Simulation summary

compound  space group  system  method  calculated minimum direct energy gap [eV]  measured
PdPS  Pbcn  -  r2SCAN+rVV10  1.251  band gap = 1.45 eV
Fr2RbLuF6  Fm-3m  (110) surface, 13.6 Å film  r²SCAN  5.216  -